Calculated properties

[HISS] Ge3Si2C3 (space group Fmm2): computed band gap = 1.25 eV
[r2SCAN meta-GGA] Gd3NiAg2 (space group P4/mmm): bulk modulus = 72 GPa
[MACE-MPA-0 (machine-learned potential)] K2CdSiO4 (space group I-4) (remark: doubtful: it relaxed to a cell whose proportions differ from the given one's by over 8%): volume = 16.8 Å³ per atom
[DFT (PBEsol)] NaLi3Te2 (space group P-4m2): computed smallest direct gap = 2.522 eV
[MS-B86bl] RhCu2Al (space group P4/mmm): density of states within about 0.2 eV of the Fermi level = 0.263 states/eV per atom, mean Fermi velocity = 6.784 10⁵ m/s
[PET-OMAD-S (machine-learned potential)] TaAu (space group P4/nmm), [100] axis strained uniaxially by +1.2%: energy relative to the unstrained cell = 1.196 meV/atom, uniaxial stress, positive in tension = 1.803 GPa
[HISS] SnS (space group P63mc), on the lattice of SnSe: computed smallest direct gap = 1.160 eV [measured: unstrained SnS (alpha-SnS, orthorhombic Pnma): smallest direct gap 1.3 eV (single crystal, 300 K, spectroscopic ellipsometry)]
[PET-MAD-S 1.6 (machine-learned potential)] Cd2Zn2S3Se (space group Pmm2): volume = 23.1 Å³ per atom